Simulation summary

[hybrid DFT (HSE06)] wurtzite LiBr in P6_3mc: calculated VBM–CBM gap = 6.13 eV [experimental value: LiBr (Fm-3m): band gap = 7.6 eV]
[hybrid DFT (HSE06)] CuSe3Br in Pmna: calculated VBM–CBM gap = 1.83 eV [experimental value: CuSe3Br (phase not stated): optical gap = 2.0 eV (single crystal, 298 K, approximate value, spectral reflectance)]
[DFT (r2SCAN)] Ag3AsO4 in P-43n: calculated VBM–CBM gap = 0.09 eV [experimental value: band gap = 1.6 eV (powder)]
[r2SCANh] Sc3Al5O12 in Ia-3d: calculated VBM–CBM gap = 5.51 eV
[hybrid DFT (HSE06)] LiBa2CuN2 in P4_2/mnm: calculated VBM–CBM gap = 0.00 eV
[hybrid DFT (HSE06)] Mg3N2 in Ia-3: calculated VBM–CBM gap = 2.78 eV [experimental value: band gap = 2.8 eV]
[DFT-PBEsol] Ag2ZnSnTe3Se in Cm: calculated VBM–CBM gap = 0.00 eV
[r2SCAN+rVV10] Pd6SnBi2 in Pnma: calculated VBM–CBM gap = 0.00 eV